r2SCAN predicts that the Lu(Sn) defect in gray tin (tin) (12.5% Lu doping) has a DOS near EF (about ±0.4 eV) of 0.659 states/eV per atom.
HSE06 gives the (100) surface of GdOCl (P4/nmm) (5.8 Å film) a CBM depth below vacuum of 1.5 eV.
MS2 predicts that the V(Ca)× defect in CaZn2AlSi (I-4m2) (25-atom cell, μi = μi(pure element)) (remark: doubtful: it includes the strain energy of another functional's geometry) has an E_f of 2.9 eV.
r2SCAN predicts that Hf2Al (I4/mcm) has a lattice constant a of 6.804 Å and a lattice constant c of 5.242 Å. Experiment gives it a = 6.775 Å (polycrystal, X-ray powder diffraction).
DD-r2SCANH predicts that Sc2AlP3 (C222) has a calculated energy band gap of 2.4 eV.
SCAN+rVV10 gives ordered AlP0.8Sb0.2 (I-4) (remark: doubtful: it includes the strain energy of another functional's geometry) an enthalpy of formation of -0.6 eV per atom.
r2SCAN predicts that the Al(Fe) defect in Zr3FeN (Cmcm) (1 out of 6) has a DOS near EF (about ±0.4 eV) of 0.662 states/eV per atom.
N12 gives the (101) surface of AgBiOSe (P4/nmm) (11.0 Å thick) a calculated direct band gap of 0.367 eV.
HSE06 predicts that the (100) surface of CaPdCd (Pnma) (10.8 Å thick) (remark: doubtful: it includes the strain energy of another functional's geometry) has a surface energy per unit area of 1.0 J/m^2.
SOGGA predicts that Ag21Al2Sn (Immm) has a DOS near EF (about ±0.4 eV) of 0.262 states/eV per atom.
HSE06 gives a film, in (100) orientation, of Au4Cu5Zn (slab thickness of about 13 Å, surface indexed in the ordered cell) a WF of 4.6 eV.
PBEsol gives the Pt(Au) defect (next to 2 Au and 10 Ni) in Ni13Au3 (Amm2) (1 out of 6) an energy of substitution of -0.6 eV.
PBEsol predicts that HfFe4Ni (F-43m) has a bulk elastic modulus of 191 GPa.
r2SCAN+SOC predicts that the (100) surface of TaNb8 (I4/mmm) (4.9 Å thick) has a WF of 3.6 eV.
BLYP predicts that Lu substituting for Y in YFeC (P42/mmc) (1 in 8) has a DOS near EF (about ±0.4 eV) of 0.832 states/eV per atom, a near-EF spin polarization of -28.95 %, a net μ_spin per cell of 7.876 μB and a max. atomic spin moment ms of 1.156 μB.
PBEsol gives the Br(i)× defect in Na2CdSnBr6 (R3) (30-atom cell, μi = μi(pure element)) an E_f of 0.4 eV.
HSE06 gives the (100) surface of Pd7CuP2 (I4/mmm) (7.8 Å film) a calculated energy band gap of 0.0 eV.
HSE06 gives the V(Ir)× defect in IrWO5 (Amm2) (28-atom cell, μi = μi(pure element)) (remark: doubtful: it includes the strain energy of another functional's geometry) an E_f of 2.5 eV.
r2SCAN gives the (100) surface of orthorhombic CaNbO3 (5.6 Å thick) a WF of 2.8 eV.
HSE06 gives the (110) surface of TiSiC2 (Pmc21) (11.4 Å thick) a calculated direct band gap of 1.614 eV.
LDA gives the (10-11) surface of Sr2Ca2Zn3 (R-3m) (8.9 Å thick) a DOS near EF (about ±0.2 eV) of 0.768 states/eV per atom.
r2SCAN gives W8Cr (I4/mmm) a lattice constant a of 9.409 Å, a lattice constant c of 3.145 Å, a calculated density of 18.16 g/cc, a mean nearest-neighbour (NN) spacing of 2.696 Å and a smallest interatomic separation of 2.686 Å.
SCAN+rVV10 gives RbScF2Cl2 (P4/mmm) a V/N of 23 Å³/atom.
LDA gives the Sc(Y) defect in YCoSi (P4/nmm) (1 out of 8) a DOS near EF (about ±0.4 eV) of 0.868 states/eV per atom, a net μ_spin per cell of 0.001 μB and a max. atomic spin moment ms of 0.000 μB.